Computed values

Q: What does revPBE+U+D3(BJ)-ATM give for orthorhombic Mg$_3$ZnO$_4$ (Cmmm, No. 65)?
A: The volume is 9.5 Å³ per atom.

Q: What does PET-OMAD-S (machine-learned potential) give for monoclinic In$_2$AlGaO$_6$ (Cm, No. 8) (-0.8% biaxial strain in the (001) plane)?
A: The volume is 11.3 Å³ per atom.

Q: What does PET-OMAD-S+D3(BJ) (machine-learned potential) give for theta-Al2O3 (C2/m) (at 7.5 GPa)?
A: The volume is 8.9 Å³ per atom.
In experiments on Al2O3 (C2/m) at ambient pressure, the volume is 9.37 Å³/atom (diffraction).

Q: What does rigid-ion Morse (force field) give for orthorhombic Sn$_2$GeSiO$_8$ (Cmmm, No. 65)?
A: The volume is 10.4 Å³ per atom.

Task: estimate the GGA-PBEsol result for Ni4HfSrSi4 (C2/m, #12) ((010) biaxial strain, ε = -3%).
Answer: volume 13.9 Å³ per atom

Task: estimate the Stillinger-Weber (force field) result for Cd2SSe (P3m1) (-1.5% uniaxial strain along [0001]).
Answer: volume 26.0 Å³ per atom

Q: What does GGA-PBE give for tetragonal PbCdGeS$_4$ (I$\bar{4}$, No. 82) (+2.4% biaxial strain in the (001) plane)?
A: The volume is 29.7 Å³ per atom.

Q: What does SevenNet-l3i5 (machine-learned potential) give for tetragonal BaAl$_2$ZrO$_6$ (I$\bar{4}$2m, No. 121)?
A: The volume is 11.0 Å³ per atom.

Q: What does GGA-PBE give for Y3Sc2AlN6 (P3m1) (-1% biaxial strain in the (0001) plane)?
A: The volume is 12.4 Å³ per atom.

Task: estimate the GGA-PBE result for tetragonal Sr$_3$HfTi$_2$O$_9$ (P4/mmm, No. 123) (+2% biaxial strain in the (001) plane).
Answer: volume 13.4 Å³ per atom

Q: What does DFT-LDA give for orthorhombic In$_4$PAs$_2$Sb (Pmm2, No. 25)?
A: The volume is 28.3 Å³ per atom.

Q: What does GGA-PBE give for MgZnS2 (Cm)?
A: The volume is 21.6 Å³ per atom.

Task: estimate the PET-MAD-S 1.6+D3(BJ) (machine-learned potential) result for Cd2Hg2SeTe3 (R3m) (+1.5% biaxial strain in the (0001) plane).
Answer: volume 33.8 Å³ per atom

Q: What does r2SCAN meta-GGA give for cubic Ba$_2$OsAlS$_6$ (Fm$\bar{3}$m, No. 225)?
A: The volume is 21.6 Å³ per atom.

Q: What does r2SCAN meta-GGA give for monoclinic Sn$_2$GeSi$_3$N$_8$ (Pm, No. 6) (+1.2% uniaxial strain along [001])?
A: The volume is 12.5 Å³ per atom.

Q: What does r²SCAN+rVV10 give for trigonal Ta$_2$Re$_2$SeTe$_7$ (P3m1, No. 156)?
A: The volume is 25.9 Å³ per atom.

Q: What does r2SCAN meta-GGA give for cubic PtSe (Fm$\bar{3}$m, No. 225)?
A: The volume is 18.1 Å³ per atom.

Task: estimate the LAK result for MnTe2 (Pa-3) (remark: doubtful).
Answer: volume 30.6 Å³ per atom

Q: What does rigid-ion Morse (force field) give for tetragonal rutile tin(IV) oxide (-2% biaxial strain in the (001) plane)?
A: The volume is 11.6 Å³ per atom.
Measurements on unstrained SnO2 (P42/mnm) find a volume of 11.97 Å³/atom (diffraction).

Task: estimate the rigid-ion Morse (force field) result for GeSi3O8 (P321) (P321 order with 12% unlike pairs).
Answer: volume 17.5 Å³ per atom

Q: What does PET-OMat-S (machine-learned potential) give for AgIn (P4/mmm) (-1% biaxial strain in the (100) plane)?
A: The volume is 21.0 Å³ per atom.

Q: What does rev-vdW-DF2 give for orthorhombic AlBN$_2$ (Amm2, No. 38)?
A: The volume is 10.7 Å³ per atom.

Task: estimate the PET-OMat-S (machine-learned potential) result for B20-type manganese monogermanide.
Answer: volume 13.7 Å³ per atom

Task: estimate the PET-OMat-S (machine-learned potential) result for rhombohedral Cd$_4$HgTe$_5$ (R3m, No. 160) (+0.8% biaxial strain in the (0001) plane).
Answer: volume 36.9 Å³ per atom